We ran DFT-PBEsol on tetragonal Na5Cl4Br [I4/mmm] (constrained to the Ag5Cl4Br lattice) and found that its frequency of the lowest Γ-point optical mode (negative values denote imaginary frequencies) is 42.05 1/cm.
When rhombohedral LiMnPO4 [R-3] is calculated with PET-OMat-S (machine-learned potential) (remark: not the ground state), the ΔE (vs. Pnma phase) is 80.56 meV atom⁻¹.
We ran DFT-r2SCAN on orthorhombic Hf3TiN4 [Imm2] and found that its density of states N(E) averaged over approximately EF ± 0.2 eV is 0.263 states/eV per atom.
When TiNbSi4 [P21/m] is calculated with PET-MAD-S 1.6 (machine-learned potential), the bulk elastic modulus is 142 GPa.
When tetragonal Sr2Cu3O4Br2 [I4/mmm] is calculated with DFT-PBEsol (remark: doubtful), the net spin moment is 0.08 Bohr magnetons per atom.
We ran r²SCAN+D3(BJ) on rhombohedral InGaN2 [R-3m] and found that its volume is 10.9 Å³/atom.
When chalcopyrite LiInTe2 is calculated with DFT-PBE, the unit cell dimension a is 6.520 Å, the c-axis length is 12.77 Å, the mass density is 4.611 g/cm³, the avg. NN distance rNN is 2.792 Å, the minimum first-shell distance around In is 2.829 Å and the d_max from In to its first coordination shell is 2.829 Å. Experimentally, LiInTe2 (I-42d) has a = 6.398, c = 12.46 Å and a density of 4.87 g/cm³ (tetragonal).
When AlInO3 [R3c] (on the lattice of ScInO3) is calculated with DFT-HSE06, the calculated smallest direct gap is 3.101 eV.
When trigonal LaAgOS [P3m1] (biaxially strained by -1.6% in the (0001) plane) is calculated with DFT-PBE (remark: without LO-TO splitting), the ω_max(Γ) is 286 1/cm.
We ran DFT-PBE on cubic MgLi2 [Fd-3m] (biaxially strained by -1% in the (001) plane) and found that its density of states N(E) averaged over approximately EF ± 0.2 eV is 0.524 states/eV per atom.
We ran DFT-PBEsol on hexagonal Ti3Si3N8 [P-6] and found that its volume is 12.1 Å³/atom.
When a sheet of ZnTe is calculated with DFT-HSE06, the EA is 3.71 eV.
When Pb2MoO5 [C2/m] (-1% uniaxial strain along [010]) is calculated with HSE06@PBE, the calculated smallest direct gap is 4.249 eV.
When monoclinic Ga4B3P7 [Cm] (uniaxial ε_[001] = +3%, ε⊥ = 0) is calculated with DFT (LDA), the orientationally averaged effective hole mass (harmonic average) is 0.264 m0.
We ran PET-OMat-S (machine-learned potential) on monoclinic Pb3S2Se [P2/m] and found that its volume is 28.1 Å³/atom.
When orthorhombic SnO [Pmn21] (+5.4% [001]/[100] shear strain) is calculated with HSE06@PBE, the calculated energy gap is 2.00 eV. In experiments on unstrained SnO (P4/nmm), the band gap is 0.7 eV.
We ran DFT-PBE on hexagonal TaRuN2 [P-6m2] and found that its volume is 10.8 Å³/atom.
When tetragonal Sr2FeBiO6 [P4/mmm] (constrained to the Sr2FeNbO6 lattice) is calculated with DFT-PBEsol, the density of states N(E) averaged over approximately EF ± 0.2 eV is 0.393 states/eV per atom, the spin polarisation near the Fermi level is -63.32 % and the largest single-site spin moment (m_max) is 2.833 μ_B.
We ran HSE06@PBE on monoclinic Ge3Si7 [Cm] (uniaxial ε_[010] = -2.4%, ε⊥ = 0) and found that its calculated energy gap is 0.79 eV. As measured, Si0.7Ge0.3 (alloy, amorphous) has an optical gap of 1.5 eV (film, hydrogenated (a-SiGe:H), Tauc plot).
When rhombohedral Zn2PI [R3m] is calculated with HSE06@PBE, the calculated energy gap is 1.81 eV.
We ran PBE+D3(BJ) on WMoSe4 [P-6m2] (+1.5% biaxial strain in the (0001) plane) and found that its out-of-plane strain ε⊥ for the (0001) orientation is -0.578 %.
When tetragonal NaLi2F3 [I4/mmm] is calculated with DFT-PBEsol, the calculated energy gap is 7.16 eV.
We ran HSE06@PBE on an ultrathin sheet of Ga2SeS (both in-plane lattice constants changed by -1%) and found that its calculated smallest direct gap is 3.599 eV.
We ran rigid-ion Morse (force field) on anatase-type ZrO2 (under uniaxial strain of +1% in the [001] direction) and found that its volume is 14.3 Å³/atom. In the lab, unstrained ZrO2 (P21/c) shows a volume of 11.74 Å³/atom (diffraction).